Compound  Space group  Method  Result  measured
LiCuGeS₃  Cmc2₁, No. 36  r²SCAN  formation enthalpy -0.70 eV per atom  -
Y2MgNi2  Cmmm  PBE  ρ 5.04 g/cm3; signed distance to the hull of all other phases (positive above) -8 meV per atom; cohesive energy E_c 4.26 eV per atom; density of states at the Fermi level 0.78 per eV per atom  -
BeCdSi₂As₄  I4̄, No. 82  r2SCAN+rVV10  ρ 4.68 g/cm3; signed distance to the hull of all other phases (positive above) 42 meV per atom; cohesive energy E_c 3.59 eV per atom  -
titanium molybdenum boride (Ti₂MoB₂)  Cmmm, No. 65  a learned potential, which relaxed it where DFT didn't  average atomic volume at the MLIP-relaxed geometry 11.45 Å³/atom; formation energy (MLIP relaxation, no DFT) -0.626 eV per atom; energy above the convex hull after relaxation with a machine-learned potential alone 52 meV per atom  -
tetragonal yttrium dicarbide  I4/mmm, No. 139  r²SCAN  logarithmic average phonon frequency ω_log 24.7 meV; London magnetic penetration depth of the defect-free crystal from r2SCAN 35 nm; r2SCAN superconducting coherence length in the clean limit 285 nm; superconducting gap variation over the Fermi surface (r2SCAN) 22 %; λ⟨ω²⟩ (r2SCAN) 1181 meV²  -
ScTi₂B₄C  R3̄m, No. 166  PBEsol  volume per atom 9.3 Å³/atom  -
intermetallic LiIr₃CuZn  P6̄, No. 174  PBEsol  ρ(300 K) 23.3 μΩ·cm  -
silver scandium sulfide (AgScS₂)  Fd3̄m, No. 227  r2SCAN+rVV10  static ε_r 26.1  -
matlockite (lead chloride fluoride)  P4/nmm, No. 129  HSE06  calculated band gap E_g 4.53 eV  band gap 5.2 eV (single crystal, reflection spectroscopy)
silver bismuth sulphide  R3̄m, No. 166  r2SCAN+D4  minimum splitting between the top two valence bands near the VBM 0.61 eV; effective hole mass m_h* along the direction of smallest mass 0.31 m₀; maximum eigenvalue of the hole effective-mass tensor 0.36 m₀; splitting between the top two valence bands at the VBM 0.70 eV; max(m_e*, m_h*) over all directions 2.52 m₀  -
potassium tribromide  Pbca, No. 61  DD-r2SCANH with spin-orbit coupling  calculated band gap E_g 4.22 eV  -
monazite-type bismuth orthophosphate  P2₁/c, No. 14  r²SCAN  ρ 6.79 g/cm3; signed distance to the hull of all other phases (positive above) -88 meV per atom; cohesive energy E_c 4.93 eV per atom  BiPO4 (P21/m): density 6.323 g/cm³